First-principles data

- NaBiO2 (C2/c): DFT-HSE06 calculated band gap 2.00 eV
- lepidocrocite (FeO(OH)) (Cmc21): r2SCAN+U+rVV10 calculated band gap 2.30 eV
- Er3ScS6 (P21/m): DFT-HSE06 (remark: 4f levels left out) calculated band gap 1.82 eV
- Gd2HgO4 (C2/m): DFT-HSE06 calculated band gap 3.83 eV
- Ag2HgSnTeSe3 (Cm): DFT-HSE06 calculated band gap 0.19 eV
- KSbTeO6 (P-31c): DFT-HSE06 calculated band gap 4.61 eV
- K2AuBi (Cmcm): DFT-r2SCAN calculated band gap 1.25 eV
- Ag2CdGeTe2Se2 (C2): DFT-HSE06 calculated band gap 0.97 eV
- andalusite (Al2SiO5): GW (G0W0 from r2SCAN) calculated band gap 8.44 eV [measured: band gap = 9.2 eV (andalusite, 300 K, normal-incidence specular reflectance)]
- FeCoAl2 (P4/mmm): DFT-r2SCAN calculated band gap 0.00 eV
- Sr2PbO4 (Pbam): DFT-r2SCAN calculated band gap 1.87 eV [measured: optical gap = 1.75 eV (roughly, at room temperature, by diffuse reflectance, on a powder)]
- Zn2Si2As3P (C2): GW (G0W0 from r2SCAN) calculated band gap 1.96 eV